Simulation summary

Task: estimate the DFT-PBEsol result for the (010) face of monoclinic Y2Hf2O7 (space group C2/m) (9.4 Å film).
Answer: ionization potential (IP) 5.77 eV

Task: estimate the HSE06@PBE result for the (001) face of orthorhombic KNaTe (space group Pnma) (18.7 Å film).
Answer: ionization potential (IP) 4.08 eV

Q: What does PBE0@PBE give for the (0001) face of akimotoite (MgSiO3) (9.1 Å film)?
A: The ionization potential (IP) is 6.91 eV.

Q: What does DFT-PBE give for an atomically thin sheet of orthorhombic WMoO6 (space group Pmc21) (1 layer) (remark: doubtful)?
A: The ionization potential (IP) is 8.81 eV.

Task: estimate the DFT (LDA) result for an atomically thin sheet of HfSSe.
Answer: ionization potential (IP) 5.89 eV

Q: What does DFT-r2SCAN give for the (11-20) face of rhombohedral MgZnSe2 (space group R3m) (8.1 Å film)?
A: The ionization potential (IP) is 6.22 eV.

Q: What does DFT-r2SCAN give for the (110) face of rokühnite (H4FeO2Cl2) (5.8 Å film)?
A: The ionization potential (IP) is 4.35 eV.

Task: estimate the PBE+D3(BJ) result for an atomically thin sheet of orthorhombic Sb2Se3 (space group Pnma) (1 layer).
Answer: ionization potential (IP) 5.17 eV
In experiments on Sb2Se3 (orthorhombic, Pbnm setting, Pnma), the ionisation energy is 5.13 eV ((100) face, XPS valence band edge and secondary electron cut-off).